Calculated properties

Ta₅Ti₃ (Im3̄m) / DFT-PBEsol / volume: 17.1 Å³/atom
SiC (P4̄m2) / optB88-vdW / volume: 11.1 Å³/atom [lab value: SiC (R3m): volume = 10.35 Å³/atom (diffraction)]
NbPdSi (Pnma), +1.2% biaxial strain in the (010) plane / DFT-r2SCAN / volume: 15.2 Å³/atom
β-Ga₂O₃ / DFT-PBEsol / volume: 10.6 Å³/atom [lab value: volume = 10.44 Å³/atom (273 K, diffraction)]
Co₃Ga (Fm3̄m) / OFR2 / volume: 11.0 Å³/atom
HfW₃N₂ (P4mm) / DFT-r2SCAN / volume: 12.6 Å³/atom
rock-salt ZrN (Fm3̄m) / rev-vdW-DF2 / volume: 12.0 Å³/atom [lab value: volume = 11.99 Å³/atom (diffraction)]
Pt2Co5Ni3 (P3m1), at 20 GPa / BEEF-vdW / volume: 11.3 Å³/atom
post-perovskite MgGeO₃, +0.5% biaxial strain in the (001) plane / LAK / volume: 9.4 Å³/atom [lab value: unstrained MgGeO3 (C2/c): volume = 10.88 Å³/atom (293 K, diffraction)]
C5H13Cl3N2Zn (P21) / rVV10 / volume: 10.7 Å³/atom [lab value: volume = 11.21 Å³/atom (293 K, diffraction)]
AgTaO₃ (C2/m), at 1.5 GPa / CHGNet 0.3.0 (machine-learned potential) / volume: 13.7 Å³/atom [lab value: AgTaO3 (R3c) at ambient pressure: volume = 12.10 Å³/atom (diffraction)]
MgPt₂Al (P4/mmm), +1% uniaxial strain along [001] / DFT-PBEsol / volume: 14.9 Å³/atom
WMn₂AlB₄ (Pmmm) / DFT (LDA) / volume: 8.8 Å³/atom
C₃FN (P2₁/m), at 3 GPa / HSE06+D3 / volume: 13.0 Å³/atom
LaZrNi₂Ge₂ (P3̄m1) / vdW-DF2 / volume: 20.0 Å³/atom
BaSrZn2 (R3m) / WC / volume: 34.0 Å³/atom
CS₂ (Pa3̄), +1.6% biaxial strain in the (001) plane / rev-vdW-DF2 / volume: 26.4 Å³/atom
antiperovskite Ba₃SnO (Pm3̄m) / BLYP / volume: 34.8 Å³/atom [lab value: volume = 32.34 Å³/atom (diffraction)]
Zr₂MnRh (Cmmm) / BEEF-vdW / volume: 17.1 Å³/atom
SrCo₂O₃ (Cmmm) / rigid-ion Morse (force field) (remark: doubtful: it relaxed to a cell whose proportions differ from the given one's by over 8%) / volume: 13.9 Å³/atom
Au₂AgCo₂Zn₂ (C2/m) / DFT-PBEsol (remark: doubtful: it relaxed to a cell whose proportions differ from the given one's by over 8%) / volume: 14.0 Å³/atom
Pb₇SnS₆Se₂ (C2/m) / PET-OMAD-S (machine-learned potential) / volume: 26.1 Å³/atom
Cd₃SbI₃ (Pm) / DFT-PBEsol / volume: 40.2 Å³/atom
Ag2PbSnO4 (P-6m2), at 3 GPa / DFT-PBEsol / volume: 16.0 Å³/atom
NaCuIn₂Se₂Te₂ (C2) / PET-OMAD-S+D3(BJ) (machine-learned potential) / volume: 28.5 Å³/atom
Hf₃Mn₄Al (R3̄m) / DFT-PBEsol / volume: 14.6 Å³/atom
In₃Ga₂As₂Sb₃ (C2) / DFT-PBEsol / volume: 29.5 Å³/atom
Sr₆N₂BiSb (Fm3̄m) / PET-OMAD-S+D3(BJ) (machine-learned potential) / volume: 26.1 Å³/atom
FeIr₃ (P6₃/mmc) / DFT-r2SCAN (remark: not the ground state) / volume: 13.8 Å³/atom
Y₃GaO₆ (Cmc2₁), +2% biaxial strain in the (001) plane / PET-MAD-S 1.6 (machine-learned potential) / volume: 13.7 Å³/atom
HfMn₂Cu (P4/mmm) / WC / volume: 14.0 Å³/atom
Zr₂CuAl (P4/mmm) / SOGGA / volume: 17.5 Å³/atom